Computed values

HSE06+D3(BJ) predicts that a 2D slab of orthorhombic NbO2I [#62] (thickness 1 layer) has a calculated Eg (direct) of 1.935 eV.
r²SCAN predicts that the (100) facet of monoclinic Pb4SnSe5 [#12] (18.6 Å thin film) has a calculated Eg (direct) of 0.597 eV.
HSE06@PBE gives BZrN2Cl [I-4m2] a calculated Eg (direct) of 4.324 eV.
LDA predicts that the (100) facet of tetragonal Mg5S4Se [#139] (3.7 Å thin film) has a calculated Eg (direct) of 1.561 eV.
HISS gives YSbS3 [P21/m] a calculated Eg (direct) of 1.778 eV and a directionally averaged hole effective mass (harmonic mean) of 0.631 mₑ.
HSE predicts that the (100) surface of KPdH [Cmcm] (13.6 Å film) has a calculated Eg (direct) of 1.471 eV.
GGA-PBEsol gives the (11-20) surface of MgAs2O6 [P-31m] (9.6 Å film) a calculated Eg (direct) of 1.992 eV.
HSE gives the (110) facet of cubic FrAt [#221] (16.5 Å thin film) a calculated Eg (direct) of 3.250 eV.
r²SCAN+SOC gives the (11-20) facet of rhombohedral InAsF6 [#148] (11.4 Å thin film) a calculated Eg (direct) of 4.156 eV.
HSEsol gives the (001) facet of α-GaBr2 (15.0 Å thin film) a calculated Eg (direct) of 4.122 eV.
HISS predicts that the (100) surface of SnS [P4/nmm] (10.4 Å film) has a calculated Eg (direct) of 1.147 eV. In the lab, bulk SnS (alpha-SnS, orthorhombic Pnma) shows a smallest direct gap of 1.39 eV (single crystal, 27 K, spectroscopic ellipsometry).
HSE gives the (010) facet of orthorhombic CaPb2Te3 [#71] (12.8 Å thin film) a calculated Eg (direct) of 1.857 eV.